Simulation summary

When Mn₄FeC₂ (C2, no. 5) is calculated with r2SCAN, the magnetic moment is 0.50 μB per atom.
We ran r2SCAN+U+rVV10 on VI₂·2H₂O (P1̄, no. 2) and found that its modulus of the oxygen nuclear quadrupole coupling e²Qq/h is 9.47 MHz, its highest-frequency O NQR line is 2.65 MHz, its iodine electric field gradient (V_zz) is -13.5 ×10²¹ V/m², its η of the EFG at I is 0.30, its modulus of the iodine nuclear quadrupole coupling e²Qq/h is 225 MHz and its highest-frequency I NQR line is 66.2 MHz.
We ran r2SCAN on ordered YMg₀.₇₅Zn₀.₂₅ (P4/mmm, no. 123) and found that its E_form is -0.18 eV atom⁻¹.
We ran r2SCAN on TmMn₄Al₈ (I4/mmm, no. 139) and found that its ρλ figure of merit along the worst transport axis is 36.9 ×10⁻¹⁶ Ω m².
We ran r2SCAN shifted to the HSE06 gap on Gd₄Si₂O₇Se₃ (I4₁/amd, no. 141) and found that its long-wavelength refractive index is 2.25, its high-frequency dielectric constant is 5.05, its refractive index n (λ = 589 nm) is 2.34, its long-wavelength Δn is 0.007, its birefringence at 589 nm is 0.008 and its reciprocal dispersive power is 18.
When La2MgFeC (P4/mmm) is calculated with r2SCAN, the ε_2^inter(0.5 eV) is 80, the ε_2^inter(0.75 eV) is 46, the ε_2^inter(1 eV) is 26, the ε_2^inter(1.25 eV) is 19, the ε_2^inter(1.5 eV) is 21 and the ε_2^inter(2 eV) is 17.
We ran HSE06 on FrPb₂F₅ (I4/mmm, no. 139) and found that its calculated band-gap energy is 4.73 eV.
We ran r2SCAN shifted to the HSE06 gap on LaBi₃V₄O₁₆ (C222, no. 21) and found that its energy at which direct absorption first reaches 1 per micrometre is 4.01 eV, its calculated blueshift of the absorption onset from the bandgap is 0.02 eV, its energy at which direct absorption first reaches 10 per micrometre is 4.01 eV, its direct absorption coefficient at 589 nm is 0.00 per μm and its limiting efficiency of a 0.5-micrometre-thick solar cell based on the direct absorption spectrum is 0.0 %.
When CeRh6Ge4 (P-6m2) is calculated with r2SCAN, the Rh–Ge nearest-neighbor distance is 2.47 Å and the Ce–Ge nearest-neighbor distance is 3.13 Å.
We ran r2SCAN+rVV10 on SrC₄O₄·3H₂O (P1̄, no. 2) and found that its calculated minimum direct energy gap is 2.99 eV.
When Y₂ScAgC (P4/mmm, no. 123) is calculated with r2SCAN, the magnetic moment is 0.14 μB per atom.
We ran r2SCAN on YAg₄Si₂ (Cmmm, no. 65) (remark: metallic, and in good metals electrons carry most of the heat) and found that its B/G is 2.47, its longitudinal acoustic velocity is 4.61 km/s, its S-wave velocity V_S is 2.36 km/s, its average sound velocity is 2.65 km/s, its T_Debye is 300 K and its κ_min is 0.75 W/mK.
We ran r2SCAN on Bi₂ZnZrO₆ (R3, no. 146) and found that its r2SCAN E_g w/o SOC is 3.47 eV.
Experimentally, CaHBr (P4/nmm) has a volume of 19.62 Å³/atom (diffraction). When CaHBr (Cmcm, no. 63) is calculated with r2SCAN+rVV10, the average volume per atom is 21.0 A^3/atom.
When K₃NO₄ (Pnma, no. 62) is calculated with r2SCAN, the density-of-states mass of conduction electrons is 0.58 m0, the electron effective density of states (Nc) at 300 K is 1.1e+19 cm⁻³, the energy offset of the second conduction band from the first is 0.66 eV, the hole effective mass m_p* is 19 m0, the valence-band density-of-states effective mass is 26 m0 and the N_V (300 K) is 3.4e+21 cm⁻³.
We ran r2SCAN on ScZrAu₄ (P4/mmm, no. 123) and found that its CIELAB lightness is 76, its redness (a*) is -1, its b* is 0.00 and its CIELAB chroma C* is 1.
We ran r2SCAN on YGaO₃ (C2/c, no. 15) and found that its number of electrons in occupied 2p states per O atom is 5.0 and its barycentre of the filled part of the O 2p band referenced to the valence band edge E_v is -1.88 eV.
We ran r2SCAN+rVV10 on CuAsS (R3̄m, no. 166) and found that its N(E_F) is 0.66 per eV per atom.
When Rb2Zn3GeP4 (C222) is calculated with r2SCAN, the hole effective mass along the c axis is 0.41 m0, the hole effective mass along [100] is 0.44 m0 and the hole effective mass along [010] is 12 m0.
When CrPO₄ (Pnma, no. 62) is calculated with r2SCAN+U shifted to the HSE06 gap, the long-wavelength refractive index is 1.84, the high-frequency dielectric constant is 3.39, the refractive index n (λ = 589 nm) is 1.88, the long-wavelength Δn is 0.049, the birefringence at 589 nm is 0.052 and the reciprocal dispersive power is 35.
We ran r2SCAN on Y₃CuIn₃Ge₂ (P6̄2m, no. 189) and found that its wavelength at the reflectance minimum is 600 nm and its reflectance at the dip is 49 %.
When Y2TiPt3Ge4 (P-4m2) is calculated with r2SCAN, the average Bader charge of Y is 1.81 e, the average Bader charge of Ti is 1.34 e, the average Bader charge of Pt is -1.46 e and the average Bader charge of Ge is -0.15 e.
When Li2Sn3Br8 (C2/m) is calculated with r2SCAN+rVV10 shifted to the HSE06 gap, the energy at which direct absorption first reaches 1 per micrometre is 3.43 eV, the calculated blueshift of the absorption onset from the bandgap is 0.28 eV, the energy at which direct absorption first reaches 10 per micrometre is 3.82 eV, the direct absorption coefficient at 589 nm is 0.00 per μm and the limiting efficiency of a 0.5-micrometre-thick solar cell based on the direct absorption spectrum is 2.0 %.
When CaNi4Si6 (I-42m) is calculated with r2SCAN, the absorptive part ε_2 of the interband dielectric function averaged from 800 to 2500 nm is 33.
We ran r2SCAN on ScMgZr₂C (P4/mmm, no. 123) and found that its B_0 is 112 GPa.
When CeNi₄B (P6/mmm, no. 191) is calculated with r2SCAN, the Ni–B nearest-neighbor distance is 2.04 Å, the shortest Ni–Ni bond length is 2.48 Å, the Ce–B nearest-neighbor distance is 2.86 Å and the Ce–Ni nearest-neighbor distance is 2.86 Å.
When MgAg₄Au₅ (P4/mmm, no. 123) is calculated with r2SCAN, the ε_2^inter(0.5 eV) is 72, the ε_2^inter(0.75 eV) is 30, the ε_2^inter(1 eV) is 20, the ε_2^inter(1.25 eV) is 15, the ε_2^inter(1.5 eV) is 9.2 and the ε_2^inter(2 eV) is 5.2.
We ran r2SCAN+U shifted to the HSE06 gap on VOF (P2₁/c, no. 14) and found that its long-wavelength refractive index is 1.97, its high-frequency dielectric constant is 3.87, its refractive index n (λ = 589 nm) is 2.01, its long-wavelength Δn is 0.113, its birefringence at 589 nm is 0.128 and its reciprocal dispersive power is 30.
We ran r2SCAN on Mg₂Co₂Sn (P4/mbm, no. 127) and found that its average Bader charge of Mg is 1.55 e, its average Bader charge of Co is -1.18 e and its average Bader charge of Sn is -0.75 e.
We ran r2SCAN on SrMgAu₂Zn (I4̄m2, no. 119) and found that its ε_2^inter(3 eV) is 4.3 and its ε_2^inter(5 eV) is 4.6.
We ran r2SCAN on ErCr₄Al₈ (I4/mmm, no. 139) and found that its maximum atomic-sphere spin moment excluding 4f moments is 2.87 μB and its altermagnetic stabilisation energy, min E_other − min E_AM is -206 meV per magnetic atom.
When SrMgBiI (R3̄m, no. 166) is calculated with r2SCAN+rVV10, the iodine electric field gradient (V_zz) is -2.60 ×10²¹ V/m², the η of the EFG at I is 0.00, the modulus of the iodine nuclear quadrupole coupling e²Qq/h is 43.2 MHz and the highest-frequency I NQR line is 13.0 MHz.